{"formula": "Al₃CuCo", "sg": "P3m1", "xc": "EAM (force field)", "shear modulus (VRH average) [GPa]": 15.60, "E_VRH [GPa]": 44.25, "stiffness matrix element C11 [GPa]": 112.9, "stiffness matrix element C12 [GPa]": 97.33, "stiffness matrix element C13 [GPa]": 64.94, "stiffness matrix element C33 [GPa]": 128.4}
{"formula": "Ga₂InScO₆", "sg": "P3̄m1", "xc": "DFT (LDA)", "θ_D^el [K]": 563.8}
{"formula": "ordered NbAs₀.₁₂₅P₀.₈₇₅", "sg": "C2", "xc": "MACE-MPA-0 (machine-learned potential)", "remark": "without LO-TO splitting", "top zone-centre optical mode [1/cm]": 287}
{"formula": "V₂TiBaO₈", "sg": "I4̄m2", "xc": "DFT (r2SCAN)", "remark": "doubtful", "harmonic average of the effective mass of holes over crystal directions [m_e]": 1.519}
{"formula": "KMnF₃ (potassium trifluoromanganate)", "sg": "Pm3̄m", "case": "lattice fixed to that of KCuF₃", "xc": "DFT-PBEsol", "net spin moment [Bohr magnetons per atom]": 1.00}
{"formula": "CoMgO₂", "sg": "Pmmm", "xc": "PET-OMat-S (machine-learned potential)", "shear modulus (VRH average) [GPa]": 91.41, "E_VRH [GPa]": 228.9}
{"formula": "AlIrRuTi", "sg": "P4mm", "case": "+2% uniaxial deformation along [110], cell otherwise fixed", "xc": "PET-OMat-S (machine-learned potential)", "remark": "without LO-TO splitting", "top zone-centre optical mode [1/cm]": 389}
{"formula": "In4SeS3", "sg": "P-3m1", "case": "-1% biaxial strain in the (0001) plane", "xc": "r²SCAN+D3(BJ)", "harmonic average of the effective mass of holes over crystal directions [m_e]": 0.347, "elastic strain energy [meV atom⁻¹]": 1.714, "average in-plane stress (tensile positive) [GPa]": -0.991}
{"formula": "vacancy-ordered double perovskite Cs2WCl6", "sg": "Fm-3m", "xc": "DFT-PBE", "bulk modulus B_0 [GPa]": 16}
{"formula": "LaLuSc2O6", "sg": "P-3m1", "xc": "SevenNet-0 (machine-learned potential)", "remark": "without LO-TO splitting", "top zone-centre optical mode [1/cm]": 717}
{"formula": "ordered W₀.₂₅Mo₀.₇₅S₂", "sg": "P6̄m2", "case": "biaxially strained by -0.8% in the (0001) plane", "xc": "GFN1-xTB (tight binding)", "remark": "doubtful: it relaxed to a cell whose proportions differ from the given one's by over 8%; without LO-TO splitting", "top zone-centre optical mode [1/cm]": 449}
{"formula": "ordered Sc₀.₈In₀.₂N", "sg": "C2/m", "xc": "DFT-PBE", "cell length a [Å]": 10.66, "cell length b [Å]": 3.230, "lattice parameter c [Å]": 7.884, "mass density [g/cm^3]": 5.115, "nearest-neighbor distance averaged over all atoms [Å]": 2.233, "∠(a, c) of the conventional cell [degrees]": 119.3}
{"formula": "WSeTe", "case": "sheet", "xc": "r²SCAN+rVV10", "calculated E_gap [eV]": 1.37}
{"formula": "WNbSSe₃", "sg": "P3m1", "case": "biaxially strained by +2% in the (0001) plane", "xc": "optB86b-vdW", "electronic density of states near the Fermi level (within about 0.2 eV) [states/eV per atom]": 0.502}
{"formula": "chalcopyrite magnesium silicon nitride", "xc": "SevenNet-0 (machine-learned potential)", "volume per atom [Å3/atom]": 10.8}
{"formula": "NbWS₂Se₂", "sg": "P3m1", "case": "biaxially strained by +1.6% in the (0001) plane", "xc": "GFN1-xTB (tight binding)", "volume per atom [Å3/atom]": 18.0}
{"formula": "face-centered cubic iridium", "xc": "DFT (r2SCAN)", "bulk modulus B_0 [GPa]": 379, "experimental value": "bulk modulus 341 GPa (fcc, powder, 300 K, XRD in diamond-anvil cell)"}
{"formula": "InC", "sg": "P6₃mc", "xc": "DFT-PBEsol", "electronic density of states near the Fermi level (within about 0.2 eV) [states/eV per atom]": 0.649, "Fermi velocity averaged over the Fermi surface [10⁵ m/s]": 4.987}
{"formula": "PbHg2Zn2S5", "sg": "Imm2", "xc": "revTPSS", "formation energy from the elements [eV atom⁻¹]": -0.36}
{"formula": "ordered Hg₀.₅Cd₀.₅Se₀.₂₅S₀.₂₅Te₀.₅", "sg": "Pmm2", "case": "biaxially strained by +0.5% in the (001) plane", "xc": "DFT (LDA)", "volume per atom [Å3/atom]": 29.7}
{"formula": "ZnMg₂O₃", "sg": "Immm", "case": "biaxially strained by -1% in the (010) plane", "xc": "rigid-ion Morse (force field)", "volume per atom [Å3/atom]": 9.3}
{"formula": "NiAs-type PtSb", "sg": "P6₃/mmc", "case": "biaxially strained by +2% in the (0001) plane", "xc": "PET-OMAD-S (machine-learned potential)", "volume per atom [Å3/atom]": 21.1, "experimental value": "unstrained PtSb (P63/mmc): volume 20.10 Å³/atom (diffraction)"}
{"formula": "AlP (aluminum monophosphide)", "sg": "P6̄m2", "xc": "DFT (r2SCAN)", "mass density [g/cm^3]": 2.905, "nearest-neighbor distance averaged over all atoms [Å]": 2.550, "cell length a [Å]": 3.558, "lattice parameter c [Å]": 3.022, "minimum distance from Al to any other atom [Å]": 2.550, "experimental value": "AlP (cubic, F-43m): density 2.4 g/cm³ (300 K)"}
{"formula": "Sb (elemental antimony)", "sg": "Pm3̄m", "xc": "PET-OMat-S (machine-learned potential)", "volume per atom [Å3/atom]": 29.7, "experimental value": "volume 31.55 Å³/atom (diffraction)"}
{"formula": "NbLi₃O₈", "sg": "I4̄2m", "xc": "MACE-MPA-0 (machine-learned potential)", "stiffness matrix element C44 [GPa]": 17.58, "Poisson's ratio from the Hill-averaged bulk and shear moduli": 0.300, "v_L (polycrystal) [km s⁻¹]": 5.667, "aggregate shear-wave velocity V_S [km s⁻¹]": 3.026, "θ_D^el [K]": 446.0}
{"formula": "AuCoMg", "sg": "Amm2", "xc": "SevenNet-0 (machine-learned potential)", "formation energy from the elements [eV atom⁻¹]": -0.10}
{"formula": "L12 Pd₃Ni", "case": "lattice fixed to that of Al₃Ni", "xc": "DFT-PBEsol", "remark": "doubtful", "Fermi velocity averaged over the Fermi surface [10⁵ m/s]": 2.647}
{"formula": "NaSbSeTe", "case": "free-standing 2D crystal, uniaxial strain of +2.4% parallel to the shortest primitive vector, no Poisson relaxation", "xc": "RPBE", "electron band mass [m_e]": 0.24}
{"formula": "La5AlO9", "sg": "P3m1", "xc": "MACE-MPA-0+D3(BJ) (machine-learned potential)", "formation energy from the elements [eV atom⁻¹]": -3.39}
{"formula": "AgLaO₂", "sg": "R3̄m", "xc": "DFT-PBE", "wavenumber of the lowest-lying optical phonon at the Brillouin zone centre (negative if imaginary) [1/cm]": 82.69, "average electronic part of the relative permittivity": 4.724, "long-wavelength refractive index n_∞ averaged over polarisation directions": 2.173, "birefringence (n_e − n_o)": -0.046}
{"formula": "Fe₂PCl", "sg": "P4mm", "case": "uniaxial strain ε = +2% along [110]", "xc": "r²SCAN+rVV10", "net spin moment [Bohr magnetons per atom]": 1.33}
{"formula": "bcc elemental barium", "xc": "PET-MAD-S 1.6 (machine-learned potential)", "v_L (polycrystal) [km s⁻¹]": 2.194, "aggregate shear-wave velocity V_S [km s⁻¹]": 1.343, "θ_D^el [K]": 111.0, "experimental value": "longitudinal speed of sound 2080 m/s (295 K), transverse speed of sound 1160 m/s (295 K), Debye temperature 111 K (calorimetric, limit T to 0 K)"}